Task: estimate the MACE-MPA-0 (machine-learned potential) result for Ba2ScGaO4F2 [I4/mmm] (-1% biaxial strain in the (110) plane).
Answer: V/N 14 Å³ per atom

Task: estimate the GGA-PBEsol result for SrAg2Si2 (strontium silver silicide) [I4/mmm, #139] (biaxially strained by -1% in the (001) plane).
Answer: V/N 19 Å³ per atom
In experiments on unstrained SrAg2Si2 (I4/mmm), the volume is 20.11 Å³/atom (diffraction).

Q: What does PET-MAD-S 1.6+D3(BJ) (machine-learned potential) give for Cd7S5Se2 [R3m, #160] (-1% [1-100] uniaxial strain)?
A: The V/N is 26 Å³ per atom.

Task: estimate the GGA-PBEsol result for GeO4Zr [Cmmm, #65].
Answer: V/N 11 Å³ per atom
When GeO4Zr (I41/a) is measured, the volume is 10.41 Å³/atom (diffraction).

Task: estimate the PET-OMat-S (machine-learned potential) result for Ba2ZrTiO6 (barium zirconium titanium oxide) [P4/mmm, #123] (biaxially strained by -2.4% in the (100) plane).
Answer: V/N 14 Å³ per atom

Q: What does rev-vdW-DF2 give for Al4In2N5Sb [P3m1, #156] (at 1 gigapascals)?
A: The V/N is 14 Å³ per atom.

Task: estimate the PET-OMat-S (machine-learned potential) result for Al2PBi [R3m].
Answer: V/N 27 Å³ per atom

Q: What does PET-OMat-S (machine-learned potential) give for W2MoO9 (tungsten molybdenum oxide) [Cmmm, #65] (+2% [100] uniaxial strain)?
A: The V/N is 16 Å³ per atom.

Q: What does GGA-PBE give for Ge2Ni3Pt5Si6 [Pm, #6] (+1.5% [100] uniaxial strain)?
A: The V/N is 15 Å³ per atom.

Task: estimate the PET-OMat-S (machine-learned potential) result for layered perovskite O4RuSr2 [I4/mmm, #139] (+1% [100] uniaxial strain).
Answer: V/N 14 Å³ per atom
When unstrained O4RuSr2 (I4/mmm) is measured, the volume is 13.55 Å³/atom (100 K, diffraction).

Task: estimate the r²SCAN result for intermetallic YTaAg2Cu8 [R3m, #160] (biaxially strained by +1% in the (0001) plane).
Answer: V/N 14 Å³ per atom

Q: What does GGA-PBE give for SrRuO3 [I4/mcm] (+1% biaxial strain in the (001) plane)?
A: The V/N is 13 Å³ per atom.
In the lab, unstrained SrRuO3 (Pnma) shows a volume of 12.08 Å³/atom (diffraction).

Task: estimate the MACE-MPA-0 (machine-learned potential) result for Li2ZnSnS4 (lithium zinc tin sulfide) [Pmn2_1, #31].
Answer: V/N 22 Å³ per atom

Task: estimate the BLYP result for SrNb2C2 (strontium niobium carbide) [P2/m, #10] (biaxially strained by +1% in the (010) plane).
Answer: V/N 19 Å³ per atom

Task: estimate the AM05 result for CaSrSn2O6 (calcium strontium tin oxide) [P4/mmm, #123] (at 3 gigapascals).
Answer: V/N 13 Å³ per atom

Q: What does rev-vdW-DF2 give for WMoSeTe3 [P3m1]?
A: The V/N is 24 Å³ per atom.